Formula, Space group, Case, Method, Remark, Result, experimental value
PdSi2P3, Imm2, "S substituting for P (next to 2 Pd and 2 Si), 1 in 15", PET-OMat-S (machine-learned potential), -, substitution energy 0.20 eV, -
Y2IrSi, Amm2, "(010) surface, 8.3 Å film", DFT-r2SCAN, -, surface energy 1.40 J/m², -
Ba3NbFe2O9, P-3m1, "Co_{Fe} defect, 1 of 4 replaced", DFT-r2SCAN, -, substitution energy 1.39 eV, -
LaNiAl, P2_1/c, "Sn_{Al} defect, 1 of 8 replaced", DFT-HSE06, doubtful: it includes the strain energy of another functional's geometry, substitution energy -0.38 eV, -
Ti6Al2O, Fm-3m, "Pb_{Ti} defect, 1 of 24 replaced", DFT-PBEsol, -, substitution energy 2.71 eV, -
Hf2TiCrN4, I-4m2, -, N12, -, density of states within about 0.4 eV of the Fermi level 0.489 states/eV per atom; spin polarisation near the Fermi level 15.09 %; largest spin moment on one atom 2.388 μB, -
HgZn2S3, -, "(11-20) film, about 8 Å thick (on the ordered crystal's own axes)", DFT-PBEsol, -, lattice constant a 6.736 Å; lattice constant b 9.667 Å; mean distance to the nearest neighbour 2.306 Å; height between the outermost atoms 6.698 Å, -
Si2GeSn, I2_12_12_1, -, DFT-HSE06, -, computed widest gap near the Fermi level 0.828 eV; computed gap between filled and empty levels 0.828 eV, -
Au7Ag2, P-31m, "Cd_{Au} defect (next to 6 Ag and 6 Au), 1 of 21 replaced", DFT-r2SCAN, -, lattice constant a 5.009 Å; lattice constant c 7.265 Å; mean distance from the doped site to its 12 nearest neighbours 2.910 Å; change in volume per atom 0.558 %, -
LiO, Pnma, -, DFT (LDA), -, computed smallest direct gap 3.153 eV, "LiO (P63/mmc): optical gap = 3.0 eV (powder, 295 K, UV/Vis diffuse reflectance)"
MgMnRhPt, -, "(110)-cut slab, thickness ≈ 9 Å, Cd substituted for the outermost Mg", DFT-PBEsol, -, work function 4.67 eV, -
LaRh2CoGa4, R-3m, "(11-20) surface plane, 8.3 Å thick film", DFT-HSE06, -, computed band gap 0.00 eV, -
Ba3Ga2Al3, P6_3/mmc, "Cu_{Ga} defect, 1 of 8 replaced", r2SCAN+SOC, -, substitution energy 1.04 eV, -
Sc5GeTe5, C2/m, "(100) surface plane, 6.0 Å thick film", DFT-r2SCAN, -, mean distance to the nearest neighbour 2.783 Å; distance between the film's outermost nuclei 4.500 Å; shortest distance between two atoms 2.628 Å, -
Pb3O4, Pbam, "Fe_{Pb} defect (site 2 of 2), 1 of 12 replaced", DFT-r2SCAN, -, net spin moment of the cell 4 μB; largest spin moment on one atom 3.416 μB, -
SrCaNI, R-3m, -, r2SCAN+D3(BJ)-ATM+SOC, doubtful: it includes the strain energy of another functional's geometry, formation energy -1.46 eV per atom, -